Compound & Space group & System & Functional & Remark & Result & measured \\
\hline
PbPdI$_6$ & R$\bar{3}$m & - & HSE & - & mean density of states in a window of roughly ±0.2 eV centred on E$_F$ 0.162 states/eV per atom & - \\
Ni$_2$PdLa$_3$ & P4/mmm & - & GGA-PBEsol & - & incompressibility 74 GPa & - \\
OsO$_2$F$_4$ & P6$_1$ & +1% biaxial strain parallel to (0001) & HSE06+D3(BJ) & - & calculated smallest direct gap 3.862 eV & - \\
GaSr$_2$SiN & P2$_1$/m & - & DFT-LDA & doubtful: it includes the strain energy of another functional's geometry & ΔH$_f$ -0.88 eV/atom & - \\
AgCuBrI & P3m1 & - & r²SCAN & - & ΔH$_f$ -0.42 eV/atom & - \\
PtGe$_2$ & Pnnm & - & rev-vdW-DF2 & - & cell volume per atom 18.5 Å3/atom & volume = 17.39 Å³/atom (diffraction) \\
Hg6S5Te & R3 & - & GGA-PBEsol & - & cell volume per atom 26.9 Å3/atom & - \\
Lu2IrCo & P4/mmm & - & CHGNet 0.3.0 (machine-learned potential) & - & cell volume per atom 18.3 Å3/atom & - \\
SnHgSrBa & F$\bar{4}$3m & - & HSE & - & calculated E$_{gap}$ 0.40 eV & - \\
C$_{19}$H$_{14}$F$_6$N$_2$ & P$\bar{1}$ & at a pressure of 0.5 GPa & rVV10 & doubtful & hole eff. mass (directional harmonic avg.) 4.233 m_0 & - \\
GaCo$_3$ & Cmcm & non-spin-polarized & DFT-LDA & - & mean density of states in a window of roughly ±0.2 eV centred on E$_F$ 2.072 states/eV per atom; relative energy (reference: run with ferromagnetic initial moments) 72.87 meV per Co atom & - \\
MnVSe3 & P21/m & - & rVV10 & - & frequency of the lowest Γ-point optical mode (negative values denote imaginary frequencies) 74.15 cm⁻¹ & - \\
BeHg3S4 & P-43m & - & r²SCAN & - & incompressibility 67 GPa & - \\
Pt3Ni4Cu & I4/mmm & at 15 GPa & rVV10 & - & mean density of states in a window of roughly ±0.2 eV centred on E$_F$ 1.558 states/eV per atom; spin polarization near E$_F$ -43.61 %; maximum site-projected spin moment 0.563 Bohr magnetons & - \\
Fe7SnAl4 & P-3m1 & - & PBEsol+DMFT & - & largest paramagnetic-state d-shell local moment at long times 1.459 Bohr magnetons; largest instantaneous d-shell magnetic moment 2.162 Bohr magnetons; quasiparticle mass renormalization 3.390 & - \\
NiKCl$_3$ & Pm$\bar{3}$m & - & HSE & not the ground state; doubtful & incompressibility 48 GPa & - \\